ZrCuSn in P63mc, +0.5% biaxial strain in the (0001) plane by HSE06 hybrid DFT → computed band gap 0.0 eV
InAlN₂ in No. 160, +3% biaxial strain in (101̄0), no Poisson relaxation by evGW0@r2SCAN → computed band gap 1.6 eV [experimental value: Al0.5In0.5N (alloy, wurtzite, P63mc): optical gap = 2.56 eV (film, sputtered on sapphire, degenerate n-type 10^20-10^21 cm-3, Burstein-Moss shifted)]
RbClF in No. 139 by TASK → computed band gap 4.1 eV
MgCd₂BeTe₄ in No. 6 by DFT-LDA → computed band gap 1.1 eV
ZnSe in No. 156, in the unit cell of ZnS by TASK → computed band gap 3.5 eV [experimental value: unstrained ZnSe (F-43m): band gap = 2.58 eV (298 K, direct)]
Zr₂TiNb₆ in No. 69, at 6 GPa by HSEsol → computed band gap 0.0 eV
HfRhAs in F-43m, on the lattice of TiRhAs by HSE06 hybrid DFT → computed band gap 1.8 eV
TiNbRu₂ in No. 123, +1.2% [100]/[001] shear strain by HSE12 → computed band gap 0.0 eV
Zr4CO3 in Pm-3m by r2SCAN meta-GGA → computed band gap 0.0 eV
Zr3S4Se2 in Cm by HSE06 hybrid DFT → computed band gap 1.4 eV
InGaSb₂P₄ in No. 38 by HSE06 hybrid DFT → computed band gap 0.0 eV
Pb₂ZnSn₃Se₆ in No. 12, in the unit cell of Pb₂CdSn₃Se₆ by rSCAN → computed band gap 0.4 eV
CoPt7 in Fm-3m by SOGGA → computed band gap 0.0 eV
LaLuCu₂O₄ in No. 164 by HSE06 hybrid DFT → computed band gap 4.0 eV
BaSrLa₂Se₆ in No. 8 by HSE12+SOC → computed band gap 3.4 eV
Ba3NiO4 in R-3c by RS-DDH → computed band gap 3.6 eV
In₂GaAlP₄ in No. 8, -3.6% biaxial strain parallel to (100) by LMBJ → computed band gap 1.7 eV [experimental value: unstrained Al0.25Ga0.25In0.5P (alloy, F-43m): band gap = 2.25 eV (disordered alloy, at direct-indirect crossover composition)]
In4GaP3Bi2 in Imm2 by HSE06 hybrid DFT → computed band gap 0.0 eV
chalcostibite CuSbS2 in Pnma, +3% uniaxial strain along [100] by DFT-LDA → computed band gap 0.6 eV [experimental value: unstrained CuSbS2 (Pnma): band gap = 1.5 eV]
BaSrCaFeO₆ in No. 216 by PBEsol+DMFT → computed band gap 0.0 eV
Rb₂Li₂TeSe in No. 74, uniaxial strain ∥ [001]: +2%, transverse dimensions constant by DD-r2SCANH+SOC → computed band gap 3.8 eV
PtIr₂Cu₃ in No. 187, +2.25% biaxial strain in (0001), no Poisson relaxation by DFT (PBEsol) → computed band gap 0.0 eV
TeO₂ in No. 15 by rVV10 → computed band gap 2.3 eV [experimental value: TeO2 (α, P41212): optical gap = 3.75 eV]
Cd₂AuZn₃ in No. 166 by DFT-LDA → computed band gap 0.0 eV
Mg₃Hg₃S₄Se₂ in No. 99 by HSE06 hybrid DFT → computed band gap 0.0 eV
MgCdZn₂S₄ in No. 38 by evGW@r2SCAN → computed band gap 3.7 eV
LaZnPO in No. 166 by HSE03 → computed band gap 1.8 eV [experimental value: LaZnPO (phase not stated): optical gap = 1.7 eV (direct allowed; weak absorption tail below 3 eV, assigned with bulk data and calculations, optical absorption)]
tetragonal YC2 in I4/mmm, -2% biaxial strain in the (001) plane by r2SCAN meta-GGA → computed band gap 0.0 eV [experimental value: unstrained YC2 (I4/mmm): band gap = 0 eV (a metal, no gap)]
YRu2P2 in I4/mmm, +3.38% shear strain between [100] and [001] by WC → computed band gap 0.0 eV
Mg₂RhAlIn₂ in No. 12 by DFT-LDA → computed band gap 0.0 eV
TaVRu₂ in No. 123, in the unit cell of ZrVRu₂ by PBEsol+SOC → computed band gap 0.0 eV
antifluorite K₂S by HSEsol → computed band gap 3.3 eV